compound	symmetry	case	theory	remark	result	expt.
AsAuN2V4	P-6m2	-	WC	doubtful: it includes the strain energy of another functional's geometry	energy of formation -0.91 eV per atom	-
AlAsIn3P3	R3m	neutral P vacancy (VP) (site 5 of 6), 48 atoms per supercell	r²SCAN	doubtful: the moment doesn't fit the electron count, so bands are partly filled on this k-mesh	computed gap between filled and empty levels 0.000 eV	-
Ag3BaIn(100) slab	I4mm	7.5 Å thick film	MACE-MPA-0 (machine-learned potential)	-	surface energy 0.53 J/m²	-
AuPSr(11-20) slab	P-6m2	4.3 Å thick film	vdW-DF2	-	computed smallest direct gap 0.398 eV	-
C54 Al2Ru	-	Sb on the Al site (SbAl), 1 in every 16 substituted	HSEsol	doubtful: the moment doesn't fit the electron count, so bands are partly filled on this k-mesh	computed widest gap near the Fermi level 0.275 eV; computed gap between filled and empty levels 0.000 eV; net spin moment of the cell 1.25 μB; largest spin moment on one atom 0.272 μB	undoped Al2Ru (Fddd): band gap = 0.3 eV (polycrystal, 95% dense, Arrhenius fit of resistivity above 500 K)
zinc-blende CdS	F-43m	Gd substituting for Cd, 1 in 16	PET-OMat-S (machine-learned potential)	-	substitution energy -2.53 eV	-
V2W7(10-10) slab	P-3m1	3.8 Å thick film	GGA-PBEsol	-	computed band gap 0.00 eV	-
HfSn4Ti6(10-11) slab	R-3m	9.5 Å thick film	HISS	-	computed band gap 0.00 eV	-